Computed values

At the r2SCAN meta-GGA level, cotunnite HfO2 [Pnma] shows a calculated minimum direct band gap of 3.97 eV. In the lab, HfO2 (monoclinic, P21/c) shows a smallest direct gap of 5.61 eV (powder, 300 K, diffuse reflectance).

According to r2SCAN meta-GGA, Bi2 Br1 O4 Y1 [P4/mmm] has an average volume per atom of 17.4 Å³ per atom. Measurements on Bi2 Br1 O4 Y1 (P4/mmm) find a volume of 17.10 Å³/atom (diffraction).

At the HSE06 hybrid DFT level, RbKSn2O3 (rubidium potassium tin oxide) [R-3m] shows an average volume per atom of 22.6 Å³ per atom.

According to r2SCAN+rVV10, Br2 Li2 Mg1 Te1 [Cmc21] has a magnetic moment per atom of 0.00 μB/atom.

According to r2SCAN meta-GGA, As1 Ga3 P2 [P3m1] has a crystal density of 4.55 g/cm^3, an energy relative to competing phases of 9 meV atom⁻¹ and a crystal binding energy relative to isolated atoms of 3.52 eV/atom.

According to r2SCAN meta-GGA, Cu4 S1 Se3 [P-43m] has a heat of formation of -0.21 eV/atom.

At the Boltzmann equation in r2SCAN level, RbYBeF6 [P21/m] shows a proportion of κL due to wave-like phonon tunnelling at 300 K (Boltzmann equation, r2SCAN) of 19 %, a mean phonon thermal conductivity at 300 K calculated with the r2SCAN functional of 2.11 W/m-K, a lattice thermal conductivity anisotropy ratio κ_max/κ_min at 300 K (BTE, r2SCAN) of 1.49, a smallest principal value of the lattice thermal conductivity tensor at 300 K from the Boltzmann transport equation with r²SCAN of 1.79 W/m-K and an average relative linewidth ⟨Γ/ω⟩ at 300 K from the r2SCAN phonon Boltzmann equation of 3.7 %.

According to r2SCAN meta-GGA, Ba1 Ge7 P12 [R-3] has a calculated electronic band gap of 1.28 eV. When it is measured, the band gap is 1.6 eV (powder, diffuse reflectance).

At the r2SCAN+rVV10 level, NaLi4I5 [Cmc21] shows a hydrostatic piezoelectric charge coefficient of 3.0 pC/N, a minimum principal piezoelectric strain coefficient for a field along the polar axis of -15.5 pC/N, a largest shear component of the piezoelectric tensor dij of 41.5 pC/N and a max. thickness-shear k² of 15.6 %.

According to r2SCAN meta-GGA, Y2Ru3Ga [R-3m] has an average volume per atom of 17.9 Å³ per atom.

At the r2SCAN+U level, Li3CrF6 [R3] (remark: the magnetic order is undecided) shows a magnetic moment per atom of 0.30 μB/atom.

At the r2SCAN+rVV10 level, Cl2 Ge2 O1 [C2/m] shows a heat of formation of -1.06 eV/atom.